DFT results

| Compound | Space group | Case | Theory | Remark | Result | experiment |
|---|---|---|---|---|---|---|
| NiSe | R-3m, no. 166 | antimony substituting for nickel (SbNi), 1 in 14 | r2SCAN+D3(BJ) | - | density of states within about 0.4 eV of the Fermi level 0.732 states/eV per atom | - |
| AlB2-type VB2 | P6/mmm, no. 191 | - | DFT-PBEsol | - | volume 7.7 Å³ per atom | volume = 7.82 Å³/atom (diffraction) |
| A15 V3Si | Pm-3n, no. 223 | - | rMS-RPBEl | - | density of states within about 0.4 eV of the Fermi level 1.220 states/eV per atom | - |
| PdNiP | P4/nmm, no. 129 | - | MACE-MPA-0 (machine-learned potential) | doubtful: the cell is unstable against strain in DFT | elastic constant C44 24.25 GPa; Poisson's ratio (Hill average) 0.413; longitudinal speed of sound in a polycrystal 4.571 km/s; transverse speed of sound in a polycrystal 1.763 km/s; elastic Debye temperature 253.8 K | - |
| La3B2N4 | Immm | (100) surface, 7.2 Å film | DFT-r2SCAN | - | work function 2.82 eV | - |
| Ca2Pd3Sb2 | C2/m, no. 12 | - | AM05 | - | density of states within about 0.4 eV of the Fermi level 0.409 states/eV per atom | - |
| In2HfSiO7 | Cm, no. 8 | - | DFT-r2SCAN | - | density 6.118 g/cm³; mean distance to the nearest neighbour 1.828 Å; lattice constant a 6.605 Å; lattice constant b 8.819 Å; lattice constant c 5.207 Å; β of the conventional cell 101.1 ° | - |
| U2OsAl3 | P63/mmc, no. 194 | - | mBEEF | doubtful | formation energy -0.16 eV per atom | - |